{"compound": "Ni₆PtCoSi₈", "space_group": "Pm", "method": "PBEsol", "volume [Å³/atom]": 12.2}
{"compound": "Sn2GeSe6", "space_group": "C2/m", "method": "r2SCAN+D3(BJ)", "volume [Å³/atom]": 25.1}
{"compound": "Ga2AsSb", "space_group": "P3m1", "method": "MACE-MPA-0 (machine-learned potential)", "volume [Å³/atom]": 26.9}
{"compound": "K₆Cl₅Br", "space_group": "P2/m", "method": "PBE", "volume [Å³/atom]": 32.9}
{"compound": "Hg₃Mg₃Se₅S", "space_group": "Cm", "method": "AM05", "volume [Å³/atom]": 27.5}
{"compound": "Fe3NiAu4", "space_group": "P2/m", "method": "EAM (force field)", "volume [Å³/atom]": 14.1}
{"compound": "In4GaB3Al2Sb10", "space_group": "C2", "method": "r2SCAN", "volume [Å³/atom]": 27.7}
{"compound": "Co₂BaAs₂O₈", "space_group": "R3̄", "method": "PBE", "volume [Å³/atom]": 13.6, "measured": "volume 13.08 Å³/atom (293 K, diffraction)"}
{"compound": "Ti₂CN", "space_group": "Pmmn", "method": "PBEsol", "volume [Å³/atom]": 9.6}
{"compound": "GaInPAs", "space_group": "Cm", "method": "GFN1-xTB (tight binding)", "volume [Å³/atom]": 24.4}
{"compound": "PbCsBr₃", "space_group": "Pnma", "method": "LDA", "volume [Å³/atom]": 34.3, "measured": "volume 39.66 Å³/atom (293 K, diffraction)"}
{"compound": "InF₃", "space_group": "R3̄c", "method": "PBEsol", "volume [Å³/atom]": 15.3, "measured": "volume 15.19 Å³/atom (diffraction)"}
{"compound": "MnNb", "space_group": "Cmmm", "method": "PBE", "volume [Å³/atom]": 14.6}
{"compound": "B3 ZnO", "method": "SevenNet-0 (machine-learned potential)", "volume [Å³/atom]": 12.4, "measured": "ZnO (P63mc): volume 11.90 Å³/atom (293 K, diffraction)"}
{"compound": "NaCl-type SnS", "method": "revPBE", "volume [Å³/atom]": 25.9, "measured": "volume 24.39 Å³/atom (diffraction)"}
{"compound": "Ga₄In₂P₃As₃", "space_group": "P1", "method": "PBEsol", "volume [Å³/atom]": 23.0}